When BiCrAsO6 in C2 is calculated with HSE, the ε_inf is 5.52, the refractive index is 2.35, the birefringence is 0.188, the optical reflectivity at photon energies below Eg is 0.162 and the electronic polarizability is 15.3 Å³ per formula unit.
We ran HSE on CsLaZnTe3 in Cmcm and found that its ε_inf is 5.70, its refractive index is 2.39, its birefringence is 0.363, its optical reflectivity at photon energies below Eg is 0.168 and its electronic polarizability is 33.4 Å³ per formula unit.
We ran HSE on calcium metagermanate perovskite in Pnma and found that its ε_inf is 3.86, its refractive index is 1.97, its birefringence is 0.006, its optical reflectivity at photon energies below Eg is 0.106 and its electronic polarizability is 6.03 Å³ per formula unit.
We ran HSE on Cu2C5NH4SCl in Pc and found that its ε_inf is 3.73, its refractive index is 1.93, its birefringence is 0.309, its optical reflectivity at photon energies below Eg is 0.101 and its electronic polarizability is 19.7 Å³ per formula unit.
We ran r²SCAN and r²SCAN+rVV10 on RbTbSe2 in R-3m and found that its ε_inf is 5.02, its ε_ion is 6.41, its refractive index is 2.24, its birefringence is 0.274, its optical reflectivity at photon energies below Eg is 0.146 and its electronic polarizability is 16.5 Å³ per formula unit.
We ran r²SCAN on SrIn2SnO6 in R-3 and found that its ε_inf is 3.42, its ε_ion is 5.64, its refractive index is 1.85, its birefringence is 0.218, its optical reflectivity at photon energies below Eg is 0.089 and its electronic polarizability is 16.6 Å³ per formula unit.
We ran HSE on Sr4GeP4 in P-43n and found that its ε_inf is 7.18, its refractive index is 2.68, its birefringence is 0.000, its optical reflectivity at photon energies below Eg is 0.208 and its electronic polarizability is 39.1 Å³ per formula unit.
We ran r²SCAN on Ca2MgTeO6 in C2/m and found that its ε_inf is 3.44, its ε_ion is 12.4, its refractive index is 1.85, its birefringence is 0.021, its optical reflectivity at photon energies below Eg is 0.090 and its electronic polarizability is 12.5 Å³ per formula unit.
When MnScAlS4 in Imma is calculated with r²SCAN and PBEsol+U, the ε_inf is 7.26, the ε_ion is 7.66, the refractive index is 2.69, the birefringence is 0.087, the optical reflectivity at photon energies below Eg is 0.210 and the electronic polarizability is 22.5 Å³ per formula unit.
As measured, RbCoF3 (Pm-3m) has an electronic permittivity of 2.18 (infrared reflectivity fit) and a refractive index of 1.511 (at 589 nm). We ran HSE on RbCoF3 in Cmcm and found that its ε_inf is 2.30, its refractive index is 1.52, its birefringence is 0.009, its optical reflectivity at photon energies below Eg is 0.042 and its electronic polarizability is 5.26 Å³ per formula unit.
We ran HSE on Ca2ZnP2 in Cmc21 and found that its ε_inf is 7.95, its refractive index is 2.82, its birefringence is 0.048, its optical reflectivity at photon energies below Eg is 0.227 and its electronic polarizability is 18.3 Å³ per formula unit.
We ran HSE on SnGeSiO6 in P312 and found that its ε_inf is 3.72, its refractive index is 1.93, its birefringence is 0.035, its optical reflectivity at photon energies below Eg is 0.101 and its electronic polarizability is 9.80 Å³ per formula unit.
When SbAsS3 in Pnma is calculated with r²SCAN and r²SCAN+rVV10 (remark: has imaginary modes), the ε_inf is 11.0, the refractive index is 3.32, the birefringence is 1.075, the optical reflectivity at photon energies below Eg is 0.288, the electronic polarizability is 21.7 Å³ per formula unit and the highest LO frequency of the IR-active modes is 386 cm⁻¹.
We ran r²SCAN and r²SCAN+rVV10 on Sr3BiP in Pnma and found that its ε_inf is 7.87, its ε_ion is 9.72, its refractive index is 2.80, its birefringence is 0.079, its optical reflectivity at photon energies below Eg is 0.225 and its electronic polarizability is 30.6 Å³ per formula unit.
As measured, LiAlO2 (orthorhombic, Pna21) has a refractive index of 1.604 (at 589 nm, least principal value). When α-lithium aluminum oxide is calculated with r²SCAN, the ε_inf is 2.91, the ε_ion is 8.13, the refractive index is 1.71, the birefringence is 0.049, the optical reflectivity at photon energies below Eg is 0.068 and the electronic polarizability is 2.97 Å³ per formula unit.
When HfTi3O8 in P-1 is calculated with HSE, the ε_inf is 5.55, the refractive index is 2.36, the birefringence is 0.116, the optical reflectivity at photon energies below Eg is 0.163 and the electronic polarizability is 17.7 Å³ per formula unit.
We ran HSE on BaAg2HfSe4 in I222 and found that its ε_inf is 6.42, its refractive index is 2.53, its birefringence is 0.108, its optical reflectivity at photon energies below Eg is 0.188 and its electronic polarizability is 34.0 Å³ per formula unit.
We ran r²SCAN and r²SCAN+rVV10 on VO2F in Pnma and found that its ε_inf is 4.10, its ε_ion is 7.65, its refractive index is 2.03, its birefringence is 0.421, its optical reflectivity at photon energies below Eg is 0.115 and its electronic polarizability is 5.70 Å³ per formula unit.
When K2NiF4-type Rb2MgF4 in I4/mmm is calculated with r²SCAN, the ε_inf is 2.08, the ε_ion is 3.57, the refractive index is 1.44, the birefringence is 0.005, the optical reflectivity at photon energies below Eg is 0.033 and the electronic polarizability is 7.14 Å³ per formula unit.
We ran r²SCAN on Ga2AlN3 in Imm2 and found that its ε_inf is 5.00, its ε_ion is 4.18, its refractive index is 2.24, its birefringence is 0.005, its optical reflectivity at photon energies below Eg is 0.146 and its electronic polarizability is 9.05 Å³ per formula unit.
When CaP4 in P21/c is calculated with r²SCAN, the ε_inf is 7.97, the ε_ion is 3.05, the refractive index is 2.82, the birefringence is 0.467, the optical reflectivity at photon energies below Eg is 0.227 and the electronic polarizability is 19.3 Å³ per formula unit.
When SrCrF4 in I4/mcm is calculated with r²SCAN+U and HSE06, the ε_inf is 2.24, the ε_ion is 4.39, the refractive index is 1.50, the birefringence is 0.005, the optical reflectivity at photon energies below Eg is 0.040 and the electronic polarizability is 6.15 Å³ per formula unit.
In the lab, ZrTiO4 (Pbcn) shows a refractive index of 2.2 (film, at 500 nm). We ran HSE on zirconium titanate in P21212 and found that its ε_inf is 5.12, its refractive index is 2.26, its birefringence is 0.116, its optical reflectivity at photon energies below Eg is 0.150 and its electronic polarizability is 9.42 Å³ per formula unit.
When lithium zinc germanate in Pmn21 is calculated with r²SCAN, the ε_inf is 3.10, the ε_ion is 3.46, the refractive index is 1.76, the birefringence is 0.080, the optical reflectivity at photon energies below Eg is 0.076 and the electronic polarizability is 8.41 Å³ per formula unit.